Ba₂AuN (R3m, No. 160) | HSE06 | calculated band gap Eg: 1.38 eV
CdInAsTe (R3m, No. 160) | PBEsol | isotropic shear modulus μ (Hill approximation): 19.12 GPa | modulus of elasticity (Hill average): 50.55 GPa | elastic stiffness constant C11: 76.25 GPa | elastic stiffness constant C12: 33.28 GPa | elastic stiffness constant C13: 30.29 GPa | elastic stiffness constant C33: 85.97 GPa
NbVBr₆ (Fm3̄m, No. 225), at 2 GPa | PBEsol+DMFT | calculated band gap Eg: 0.00 eV
Ti₂Mo₅ (C2/m, No. 12) | EAM (force field) | volume: 16.0 A^3/atom
W₃AgO₈ (C2/m, No. 12), on the lattice of Cr3AgO8 | LDA | density of states within about 0.4 eV of the Fermi energy: 0.325 states/eV per atom
TiCo (Pnma, No. 62) | MACE-MPA-0 (machine-learned potential) | volume: 13.3 A^3/atom
MnCo₂Zn (Fm3̄m, No. 225) | OFR2 | density of states within about 0.2 eV of the Fermi energy: 0.926 states/eV per atom | mean Fermi speed: 1.821 10⁵ m/s | spin polarization near the Fermi level: 52.14 % | highest spin magnetic moment among all atomic sites: 2.468 Bohr magnetons
ST12 Si | LDA | volume: 17.6 A^3/atom; vs experimental value: Si (Fd-3m): volume 20.02 Å³/atom (diffraction)
CuBiOTe (P4/nmm, No. 129) | r2SCAN | volume: 19.6 A^3/atom
Ga₇AlN₈ (Cm, No. 8), at 4 GPa | r2SCAN | calculated min. direct gap: 2.695 eV
beta′-TaRu, +1% biaxial strain in the (100) plane | WC | 589 nm reflectivity: 53.46 % | index of refraction n for 589 nm light: 4.406 | 589 nm extinction coefficient: 2.940 | index of refraction n for 193 nm light: 1.154 | 193 nm extinction coefficient: 3.100
Sc₂PtAgAl₄ (Amm2, No. 38) | r2SCAN | volume: 17.6 A^3/atom
Ba₂Pb₄HfO₈ (I4/mmm, No. 139), at 9 GPa | HSE06 | calculated band gap Eg: 1.69 eV
SrTiH4 (R-3m) | r2SCAN+SOC | density of states within about 0.2 eV of the Fermi energy: 0.334 states/eV per atom
Au₆InAl (P4/mmm, No. 123) | PBEsol | bulk modulus B0: 150 GPa
Al₅N₂PAs₂ (R3m, No. 160), R3m order with 20% unlike pairs | r2SCAN | density of states within about 0.4 eV of the Fermi energy: 0.043 states/eV per atom
SnGe₅SeTe₅ (Cm, No. 8) | HSE06 | calculated min. direct gap: 0.850 eV
LaNiSb₂ (P4/nmm, No. 129) | MACE-MPA-0 (machine-learned potential) | volume: 25.0 A^3/atom
ZnSe (P42/mnm), -1.5% biaxial strain in the (100) plane | HSE06 | electron effective mass m*: 0.15 m_e; vs experimental value: unstrained ZnSe (zincblende): electron mass 0.17 m_e (density-of-states)
Ti₃Ga (I4/mmm, No. 139), +2% biaxial strain in the (001) plane | WC | density of states within about 0.2 eV of the Fermi energy: 1.009 states/eV per atom | mean Fermi speed: 2.334 10⁵ m/s
NiCu₆Zn (P4/mmm, No. 123), +0.75% biaxial strain in the (001) plane | SevenNet-0 (machine-learned potential) | volume: 12.0 A^3/atom
Pb₂CdBi₂ (I4/mmm, No. 139) | LDA | formation enthalpy: 0.27 eV per atom
Ba₃CaCo₂O₈ (P3̄m1, No. 164) | MS-B86bl (remark: not the ground state; doubtful: it includes the strain energy of another functional's geometry) | formation enthalpy: -1.95 eV per atom
C₂₀H₁₇N₃O₃ (P1, No. 1), at 0.5 GPa | LDA (remark: doubtful) | direction-averaged hole mass mh (harmonic mean): 8.413 m_e